In experiments on Pb2RbCl5 (P21/c), the band gap is 4.83 eV (monoclinic).
Q: What does PBE0 give for Pb2RbCl5 (P21/c) (on the r2SCAN+rVV10 structure)?
A: The computed electronic band gap is 5.3 eV.

Q: What does DFT-PBEsol give for Cu3Ba2O4Cl2 (I4/mmm)?
A: The computed electronic band gap is 0.0 eV.

Experiment gives In2Ag2GeSe6 (Cc) an optical gap of 1.55 eV (single crystal, 300 K, at fixed absorption level 300 cm-1, optical transmission).
Q: What does evGW0 give for In2Ag2GeSe6 (Cc) (on the r2SCAN+rVV10 structure)?
A: The computed electronic band gap is 1.6 eV.

Experiment gives MnI2 (P-3m1) a band gap of 4.4 eV (film, 1 layer, scanning tunnelling microscopy and spectroscopy).
Task: estimate the revTPSS result for manganese iodide (P-3m1) (remark: it relaxed far from the starting structure).
Answer: computed electronic band gap 1.9 eV

Q: What does DFT-PBEsol give for antifluorite lithium selenide?
A: The computed electronic band gap is 2.8 eV.

Task: estimate the HSE06 with spin-orbit coupling result for SrHI3O9 (P21/c) (on the r2SCAN structure).
Answer: computed electronic band gap 4.5 eV

Experimentally, In2Te3 (α, F-43m) has a band gap of 1.12 eV (thermal gap, Hall effect).
Task: estimate the B3LYP result for diindium tritelluride (Imm2).
Answer: computed electronic band gap 1.1 eV

In the lab, AsI3 (R-3) shows a band gap of 2.31 eV (90 K, indirect, optical absorption).
Task: estimate the HISS result for arsenic(III) iodide (R-3) (on the r2SCAN+rVV10 structure).
Answer: computed electronic band gap 3.1 eV